With r2SCAN+D3(BJ), we obtain for Sn2TiS3Se3 (R3, rhombohedral) a ΔEf of -0.75 eV/atom. With PET-OMat-S (machine-learned potential), we obtain for YSc2N3 (C2/m) a ΔEf of -1.85 eV/atom. Calculations on TiZr2HfSO7 (C2, monoclinic) with WC yield a ΔEf of -3.09 eV/atom. In the lab, SrSe (Fm-3m) shows a formation enthalpy of -395.8 kJ/mol (single crystal, 298.15 K, re-evaluated from original calorimetric data, solution calorimetry). Calculations on rock-salt SrSe (Fm-3m, cubic) with LDA (remark: doubtful: it includes the strain energy of another functional's geometry) yield a ΔEf of -2.12 eV/atom. Measurements on Ti2O3 (R-3c) find a formation enthalpy of -1518 kJ/mol (298 K). Calculations on corundum-type Ti2O3 (R-3c, rhombohedral) with PBE yield a ΔEf of -2.90 eV/atom. With SevenNet-l3i5+D3(BJ) (machine-learned potential), we obtain for a sheet of WSSe (R3m, rhombohedral) (1 layer thick) a ΔEf of -0.66 eV/atom. With PBE, we obtain for PbSi3C2Ge2 (Cmm2) a ΔEf of 0.45 eV/atom. With PET-MAD-S 1.6 (machine-learned potential), we obtain for SiSn (Cm) a ΔEf of 0.14 eV/atom. With PBEsol, we obtain for Hf4WC5 (Immm) a ΔEf of -0.79 eV/atom. When InTe (I4/mcm) is measured, the formation enthalpy is -17.2 kcal/mol (298 K). Calculations on InTe (Pnnm, orthorhombic) with MACE-MPA-0 (machine-learned potential) yield a ΔEf of -0.29 eV/atom. With PBE, we obtain for AlGaO3 (Cm, monoclinic) a ΔEf of -2.38 eV/atom. When SiO2 (P41212) is measured, the formation enthalpy is -216.9 kcal/mol (α-cristobalite, 298 K). With vdW-DF-cx, we obtain for alpha-cristobalite SiO2 (remark: doubtful: it includes the strain energy of another functional's geometry) a ΔEf of -2.88 eV/atom. With r2SCAN+rVV10, we obtain for Nb2TaSr3O9 (P-3m1, trigonal) a ΔEf of -3.17 eV/atom. With PET-OMat-S (machine-learned potential), we obtain for SrIn2Al2 (Imm2) a ΔEf of -0.23 eV/atom. With LDA, we obtain for NaLiTaNbO6 (C2) (remark: doubtful: it includes the strain energy of another functional's geometry) a ΔEf of -2.95 eV/atom. In experiments on Ta2O5 (phase not stated), the formation enthalpy is -488.8 kcal/mol (298 K, combustion calorimetry). With optB86b-vdW, we obtain for B-Ta2O5 (remark: doubtful: it includes the strain energy of another functional's geometry) a ΔEf of -3.04 eV/atom. As measured, Ga2CdO4 (Fd-3m) has a formation enthalpy of -1356 kJ/mol, or -2.007 eV/atom (298 K, Kubaschewski's thermochemical tables). With WC, we obtain for Ga2CdO4 (R3m, rhombohedral) (remark: doubtful: it includes the strain energy of another functional's geometry) a ΔEf of -1.64 eV/atom. Calculations on In2Ag9Au (Cmmm, orthorhombic) with PBEsol yield a ΔEf of -0.06 eV/atom. With LDA, we obtain for Hf4Zr2C3N3 (C2/m) a ΔEf of -1.49 eV/atom. As measured, SnF2 (monoclinic, C2/c) has a formation enthalpy of -649 kJ/mol. With LDA, we obtain for tetragonal SnF2 (remark: doubtful: it includes the strain energy of another functional's geometry) a ΔEf of -2.40 eV/atom. Calculations on Sn2PbBaO6 (Pmm2, orthorhombic) with MACE-MPA-0 (machine-learned potential) yield a ΔEf of -1.93 eV/atom. Calculations on Al4Sr (I4/mmm, tetragonal) with PBE (remark: doubtful: it includes the strain energy of another functional's geometry) yield a ΔEf of -0.27 eV/atom. With PBE, we obtain for rhombohedral SnCdO3 a ΔEf of -1.43 eV/atom. With PET-OMat-S+D3(BJ) (machine-learned potential), we obtain for GaInS3 (R3c, rhombohedral) a ΔEf of -0.64 eV/atom. With r2SCAN+rVV10, we obtain for a sheet of ZrPI (P3m1) (1 layer) a ΔEf of -1.01 eV/atom. With RPBE, we obtain for PtCuAl3 (P3m1) (remark: doubtful: it includes the strain energy of another functional's geometry) a ΔEf of -0.57 eV/atom. Calculations on CoNiIrSi6 (Imm2) with r2SCAN+rVV10 yield a ΔEf of -0.46 eV/atom. With LDA, we obtain for CaAs3 (C2/m) (remark: doubtful: it includes the strain energy of another functional's geometry) a ΔEf of -0.57 eV/atom. Measurements on GeTe (R3m) find a formation enthalpy of -33.5 kJ/mol, or -0.174 eV/atom. Calculations on alpha-GeTe with SCAN (remark: doubtful: it includes the strain energy of another functional's geometry) yield a ΔEf of -0.05 eV/atom. Calculations on a sheet of GaSe (P-6m2, hexagonal) (1 layer thick) with LDA (remark: doubtful: it includes the strain energy of another functional's geometry) yield a ΔEf of -0.50 eV/atom. Calculations on Ni4SiGe3 (P2_1/m, monoclinic) with PET-OMat-S (machine-learned potential) yield a ΔEf of -0.33 eV/atom. Calculations on NbWSi4 (P21/m) with PBEsol yield a ΔEf of -0.51 eV/atom.